We ran DFT (PBE) on rock-salt lanthanum monotelluride (Fm-3m) (at a pressure of 3 GPa) and found that its volume is 32 Å³/atom. When LaTe (Fm-3m) at ambient pressure is measured, the volume is 33.32 Å³/atom (diffraction).

We ran Stillinger-Weber (force field) on zinc-blende ZnS (F-43m) (under uniaxial strain of -1% in the [110] direction) and found that its volume is 20 Å³/atom. Measurements on unstrained ZnS (F-43m) find a volume of 19.84 Å³/atom (diffraction).

We ran DFT (PBEsol) on body-centered cubic tantalum and found that its volume is 18 Å³/atom. Experimentally, it has a volume of 18.06 Å³/atom (diffraction).

When graphite (carbon) (P6_3/mmc) ((0001) in-plane biaxial strain of -1.2%) is calculated with GFN1-xTB (tight binding), the volume is 8 Å³/atom. Measurements on unstrained C (P63/mmc) find a volume of 8.82 Å³/atom (diffraction).

We ran Tersoff (force field) on cubic SiC7 (P-43m) and found that its volume is 7 Å³/atom.

We ran PET-OMat-S (machine-learned potential) on CaF2-type cobalt disilicide (under uniaxial strain of -3% in the [001] direction) and found that its volume is 13 Å³/atom. Measurements on unstrained CoSi2 (Fm-3m) find a volume of 12.87 Å³/atom (diffraction).

When rhombohedral NaInSe2 (R-3m) ((0001) in-plane biaxial strain of +3.6%) is calculated with PET-MAD-S 1.6+D3(BJ) (machine-learned potential), the volume is 25 Å³/atom. In experiments on unstrained NaInSe2 (R-3m), the volume is 23.79 Å³/atom (diffraction).

We ran DFT-LDA on antiperovskite Sr3NSb ((111) in-plane biaxial strain of +2.4%) and found that its volume is 27 Å³/atom.

We ran PET-OMat-S (machine-learned potential) on marcasite-type iron diselenide (Pnnm) (at a pressure of 2 GPa) and found that its volume is 16 Å³/atom. As measured, FeSe2 (Pnnm) at ambient pressure has a volume of 16.48 Å³/atom (50 K, diffraction).

We ran DFT-LDA on tetragonal NiCuAl2 (P4/mmm) and found that its volume is 12 Å³/atom.

We ran Tersoff (force field) on ZnO (F-43m) (+3% biaxial strain in the (111) plane) and found that its volume is 12 Å³/atom. In the lab, unstrained ZnO (P63mc) shows a volume of 11.90 Å³/atom (298 K, diffraction).

When NiB (Cmcm) (-2.4% biaxial strain in the (100) plane) is calculated with DFT (PBEsol), the volume is 8 Å³/atom. When unstrained NiB (Cmcm) is measured, the volume is 8.02 Å³/atom (diffraction).

We ran WC on TaVN (P4/nmm) and found that its volume is 11 Å³/atom.

When orthorhombic Ga (gallium) (Cmce) is calculated with DFT (PBEsol), the volume is 19 Å³/atom. Experiment gives Ga (Cmce) a volume of 19.59 Å³/atom (diffraction).

We ran DFT (PBE) on hcp hafnium and found that its volume is 23 Å³/atom. Experimentally, it has a volume of 22.35 Å³/atom (diffraction).

We ran DFT-LDA on Ga3Ni2 (P-3m1) and found that its volume is 13 Å³/atom. Experimentally, Ga3Ni2 (P-3m1) has a volume of 13.89 Å³/atom (diffraction).

We ran MACE-MPA-0 (machine-learned potential) on trigonal WMoCSi (P3m1) and found that its volume is 12 Å³/atom.

When B2 YZn (Pm-3m) is calculated with SevenNet-0 (machine-learned potential), the volume is 23 Å³/atom. Measurements on YZn (Pm-3m) find a volume of 22.90 Å³/atom (diffraction).

We ran DFT (PBEsol) on antiperovskite MgCNi3 and found that its volume is 11 Å³/atom.

When antifluorite rubidium sulfide (at a pressure of 8 GPa) is calculated with revPBE+D3(BJ), the volume is 30 Å³/atom. In the lab, Rb2S (Fm-3m) at ambient pressure shows a volume of 37.31 Å³/atom (diffraction).

When orthorhombic YZrB4 (Pmmm) is calculated with DFT (PBEsol), the volume is 11 Å³/atom.

We ran GFN1-xTB (tight binding) on α-Sn (Fd-3m) (+1.5% biaxial strain in the (001) plane) and found that its volume is 35 Å³/atom. In the lab, unstrained Sn (Fd-3m) shows a volume of 34.19 Å³/atom (diffraction).

When cubic Be3ZnTe4 (P-43m) is calculated with DFT (PBEsol), the volume is 24 Å³/atom.

We ran RPBE on beta-cristobalite-type GeO2 (I-42d) and found that its volume is 17 Å³/atom. When GeO2 (P42/mnm) is measured, the volume is 9.20 Å³/atom (diffraction).